Q: What does HSE06+SOC give for electrons in CaMgGe in Pnma?
A: The maximum PF/τ at room temperature with a Seebeck coefficient of at least 100 μV/K in magnitude is 11 ×10¹⁰ W/(m K² s).

Task: estimate the DFT (r2SCAN) result for Ca2CuO3 in Immm.
Answer: frequency of the highest phonon mode 702 1/cm, highest LO phonon frequency at Γ 702 1/cm, average phonon wavenumber 302 1/cm, ΘD from the first moment of the phonon DOS 580 K, widest gap in the phonon density of states 0 1/cm and vibrational energy at 0 K 56.2 meV per atom
As measured, it has a Debye temperature of 513 K (polycrystal, calorimetric, heat capacity fit).

Task: estimate the r2SCAN+SOC result for p-type conduction in RbSb2Se4 in P-1 (remark: The undoped crystal's own electrons and holes change the coefficient by 10 μV/K or more up to 10¹⁸ per cm³ at 900 K, and the second set's often at heavier doping and lower temperature too. Those values hang on the gap, and on giving electrons and holes the same relaxation time. r2SCAN usually makes a gap too narrow. HSE06 gives these bands a gap of 1.56 eV).
Answer: thermopower at 600 K for a doping level of 1e+18 cm⁻³ 618 μV/K, thermopower at 600 K for a doping level of 1e+19 cm⁻³ 420 μV/K, thermopower at 600 K for a doping level of 1e+20 cm⁻³ 226 μV/K and thermopower at 600 K for a doping level of 1e+21 cm⁻³ 70 μV/K

Task: estimate the DFT (r2SCAN) result for Na2UO4 in Pbam.
Answer: volume per atom 13.8 A^3/atom
When Na2UO4 (Pccn) is measured, the volume is 14.49 Å³/atom (diffraction).

Q: What does r2SCAN+U give for Sr2FeGaO5 in Cmc21?
A: The frequency of the highest phonon mode is 695 1/cm, the highest LO phonon frequency at Γ is 693 1/cm, the average phonon wavenumber is 307 1/cm, the ΘD from the first moment of the phonon DOS is 588 K, the widest gap in the phonon density of states is 0 1/cm and the vibrational energy at 0 K is 57.0 meV per atom.

Task: estimate the hybrid DFT (HSE06) result for KAgF4 in I4/mcm.
Answer: ε∞ 2.30, refractive index n 1.52, n_max − n_min 0.064, below-bandgap Fresnel reflectance 0.042 and electronic polarisability 7.14 Å³ per formula unit

Q: What does DFT (r2SCAN) give for Hf3N4 in C2/m?
A: The frequency of the strongest IR mode is 257 1/cm, the IIR of the strongest band is 5868 km/mol, the sum of infrared (IR) band intensities is 15389 km/mol and the highest polar longitudinal optical phonon frequency is 762 1/cm.

Task: estimate the DFT (r2SCAN) result for Y2Ru in I4/mcm.
Answer: superconducting gap Δ 0.019 meV, London penetration depth λL 70 nm, superconducting coherence length 3400 nm, γ (with electron-phonon mass enhancement) 5.5 mJ/(K² mol of formula units), total DOS at the Fermi level (both spins) 0.56 per eV per atom and plasma frequency 3.3 eV